At the rSCAN level, SiGeO4 (Pnc2) (remark: doubtful: it includes the strain energy of another functional's geometry) shows an E_form of -2.27 eV atom⁻¹.
According to optB88-vdW, a (001) film of NbH (about 8 Å thick, with F for the outermost H) has an E_vac − E_F of 5.37 eV.
According to DFT-PBE, ordered Al0.4Ga0.6As0.6Sb0.4 (R3m, no. 160) has an E_form of -0.27 eV atom⁻¹.
At the PBE+D3(BJ) level, Sb_{S} (next to 3 Ga) in ordered In0.25Ga0.75Se0.5S0.5 (P3m1, no. 156) (doped with 25% antimony) shows an a-axis length of 3.754 Å, a unit-cell edge length c of 16.28 Å, a ⟨d_NN⟩ (dopant site, 3-fold coordination) of 2.752 Å and a change in average atomic volume of 2.761 %.
At the DFT-PBEsol level, MnS (Fm-3m, no. 225) (remark: not the ground state) shows an a-axis length of 4.949 Å. Measurements on MnS (Fm-3m) find a = 5.202 Å (rock salt, 130 K).
According to DFT-PBEsol, monoclinic Cu2SnS3 has an a-axis length of 6.589 Å, a lattice parameter b of 11.41 Å, a unit-cell edge length c of 6.612 Å, a theoretical density of 4.854 g/cm3, an average nearest-neighbor distance of 2.292 Å and an angle between the a and c axes of the conventional cell of 109.7 deg. In experiments on it, a = 6.653, b = 11.537, c = 6.665 Å (single crystal, single-crystal X-ray diffraction, on the paper's own axes) and the density is 4.708 g/cm³ (monoclinic, single crystal, X-ray density).
According to DFT-PBE, the (100) surface of LaRhSi3 (I4mm) (6.4 Å film) (remark: doubtful: the k-mesh, or the interpolation on it, may be too coarse) has a D(E) averaged from about 0.2 eV below to about 0.2 eV above E_F of 0.416 states/eV per atom.
According to r2SCAN+rVV10, a 2D form of HfZr2SnSe8 (C2/m, no. 12) (layer number N = 1) has an IP of 6.09 eV.
At the DFT (LDA) level, low cristobalite (SiO2) shows an E_form of -3.14 eV atom⁻¹. Experiment gives SiO2 (P41212) a formation enthalpy of -909.5 kJ/mol (α-cristobalite, 298 K).
At the DFT-PBE level, InSn3 (Fm-3m) shows a calculated energy band gap of 0.00 eV.
At the MS2 level, PtNiAl4 (I422, no. 97) shows a D(E) averaged from about 0.4 eV below to about 0.4 eV above E_F of 0.397 states/eV per atom.
At the DFT-PBEsol level, Al substituting for Li in layered LiTiO2 (R-3m) (1 in 7) shows an a-axis length of 2.859 Å, a unit-cell edge length c of 14.80 Å, a ⟨d_NN⟩ (dopant site, 6-fold coordination) of 1.926 Å and a change in average atomic volume of -1.404 %.
According to DFT-PBEsol, Ca2CuO3(001) surface (Immm, no. 71) (6.0 Å thick film) has an average nearest-neighbor distance of 2.072 Å, a z_max − z_min of the slab's atomic positions of 3.861 Å and a shortest interatomic distance of 1.890 Å.
At the r2SCAN+D3(BJ) level, La2TeI2 (R-3m, no. 166) shows a D(E) averaged from about 0.2 eV below to about 0.2 eV above E_F of 0.456 states/eV per atom.
According to rVV10, In3Ga4P5As2 (Cm) (remark: doubtful: it includes the strain energy of another functional's geometry) has an E_form of -0.28 eV atom⁻¹.
At the PBE0@PBE level, zircon-type HfSiO4(110) surface (11.6 Å thick film) shows a calculated energy band gap of 7.16 eV. In experiments on bulk HfSiO4 (amorphous), the band gap is 6.0 eV.
At the DFT (LDA) level, a neutral O vacancy (site 5 of 5) in Mg3Zn5O8 (Amm2) (32-atom cell) shows an average nearest-neighbor outward relaxation at the defect site of -0.157 Å and a maximum host-atom displacement of 0.264 Å.
According to PBE+D3(BJ), a sheet of Ca2FeO3Cl (P4/nmm) (1 layer) has an average nearest-neighbor distance of 2.181 Å, an out-of-plane distance between the outermost atoms of 11.84 Å and an a-axis length of 3.779 Å.
At the DFT-PBEsol level, a neutral Zr-on-Hf antisite in HfZrN2 (P-6m2) (under -1.2% of biaxial strain in the (0001) plane, 36-atom cell) shows a D(E) averaged from about 0.4 eV below to about 0.4 eV above E_F of 0.257 states/eV per atom.
According to MACE-MPA-0+D3(BJ) (machine-learned potential), V_{Ge}⁰ in ordered CoGe0.25Si0.75 (R3, no. 146) (32-atom host supercell, chemical potentials taken from the elemental phases) has a ΔE_f of 1.72 eV.
At the PW91 level, a neutral Na vacancy in rock-salt NaF (Fm-3m) (32-atom cell) shows a M_tot per cell of 1 μB and a largest single-site spin moment (m_max) of 0.096 μB.
According to DFT-PBE, C substituting for N (next to 3 Sn and 1 Zr) in Zr3Sn3N8 (R-3m) (1 in 16) has an a-axis length of 6.466 Å, a unit-cell edge length c of 16.11 Å, a ⟨d_NN⟩ (dopant site, 4-fold coordination) of 2.232 Å and a change in average atomic volume of 0.916 %.
According to DFT-PBE, CoNiSi4(101) surface (P4/mmm, no. 123) (12.4 Å thick film) has a surface energy of 1.31 J/m2.
At the DFT-PBE level, cubic NbC shows an atomic volume of 11.2 Å³ per atom. In the lab, it shows a volume of 11.16 Å³/atom (diffraction).
According to DFT-PBE, Ga_{Al} (9-fold site) in D011 NiAl3 (doped with 4.17% gallium) has an a-axis length of 6.589 Å, a lattice parameter b of 7.401 Å, a unit-cell edge length c of 4.842 Å, a ⟨d_NN⟩ (dopant site, 9-fold coordination) of 2.748 Å and a change in average atomic volume of 0.222 %.
At the SevenNet-l3i5 (machine-learned potential) level, a sheet of HfSnSe4 (P2/m) (1 layer) (remark: doubtful: it includes the strain energy of another functional's geometry) shows an E_form of -0.84 eV atom⁻¹.
According to PET-OMat-S (machine-learned potential), Hf2Mo2CN(100) surface (Cmmm, no. 65) (7.0 Å thick film) has a surface energy of 1.75 J/m2.
At the DFT (LDA) level, Na_{Y}⁰ in NaYS2 (R-3m, no. 166) (supercell size: 28 atoms) (remark: doubtful) shows a M_tot per cell of 0.371 μB and a largest single-site spin moment (m_max) of 0.042 μB.
At the DFT-PBE level, V_{Hf}⁰ in HfSTe (P3m1, no. 156) (27-atom host supercell, chemical potentials taken from the elemental phases) (remark: doubtful: it includes the strain energy of another functional's geometry) shows a ΔE_f of 4.26 eV.
According to DFT-PBE, the (11-20) surface of ScAlN2 (P3m1) (6.7 Å film) has an IP of 4.37 eV.
According to DFT (LDA), hcp Pt (remark: doubtful) has a D(E) averaged from about 0.4 eV below to about 0.4 eV above E_F of 1.616 states/eV per atom.
According to HSE06@PBE, N_{O} (site 4 of 4) in ordered Sn0.75Ge0.25O2 (Pmmm, no. 47) (substituted fraction x = 1/16) has a calculated largest energy gap near the Fermi level of 2.420 eV, a calculated electronic gap between occupied and empty levels of 2.420 eV, a M_tot per cell of 1 μB and a largest single-site spin moment (m_max) of 0.299 μB.